Q: What does r²SCANh give for CaTe2O5 [P21/c] (remark: of the electrons alone, at long wavelengths)?
A: The refractive index is 1.84 and the double refraction is 0.155.

Task: estimate the PBE0 result for α-MgH2 (using the r²SCAN-relaxed structure).
Answer: computed minimum direct band gap 6.52 eV

Q: What does revPBE give for EuMg2Sb2 [P-3m1]?
A: The lattice parameter along the a axis is 4.764 Å and the unit-cell parameter c is 7.773 Å.
In experiments on EuMg2Sb2 (P-3m1), a = 4.695, c = 7.724 Å (diffraction).

Q: What does HSE06 give for zircon-type EuVO4?
A: The lattice parameter along the a axis is 7.244 Å and the unit-cell parameter c is 6.340 Å.
Measurements on EuVO4 (I41/amd) find a = 7.21, c = 6.36 Å (powder XRD).

Q: What does revTPSS give for hexagonal MnPtGa [P63/mmc]?
A: The local spin moment on Mn is 3.58 Bohr magnetons.

Task: estimate the vdW-DF2 result for PtAs2 [Pa-3].
Answer: rigidity modulus μ of the isotropic aggregate 60.6 GPa, aggregate Young's modulus 149 GPa, effective isotropic Poisson ratio 0.232, elastic stiffness coefficient c11 205 GPa, elastic stiffness coefficient c12 37.1 GPa and elastic stiffness coefficient c13 37.1 GPa

Q: What does r²SCAN+D3 give for C15 LaRh2 [Fd-3m]?
A: The volume per atom is 18.4 A^3/atom.
As measured, it has a volume of 18.49 Å³/atom (diffraction).

Q: What does LAK give for mullite-type Bi2Fe4O9?
A: The volume per atom is 14.0 A^3/atom.
In the lab, it shows a volume of 13.43 Å³/atom (diffraction).

Q: What does HSE06 give for hexagonal close-packed Tc?
A: The elastic stiffness coefficient c33 is 624 GPa, the elastic stiffness coefficient c44 is 96.9 GPa and the elastic stiffness coefficient c66 is 142 GPa.

Task: estimate the revPBE+D3 result for MnB4 [P21/c].
Answer: local spin moment on Mn 0.00 Bohr magnetons

Q: What does r2SCAN give for cubic SrF2 [Fm-3m] (on the r2SCAN+rVV10 structure) (remark: of the electrons alone, at long wavelengths)?
A: The refractive index is 1.47 and the double refraction is 0.000.
Experiment gives SrF2 (Fm-3m) a refractive index of 1.435 (powder, at 589 nm, grain immersion in white light).

Task: estimate the RPBE result for cubic La2O3.
Answer: volume per atom 19.0 A^3/atom
Experiment gives it a volume of 18.62 Å³/atom (diffraction).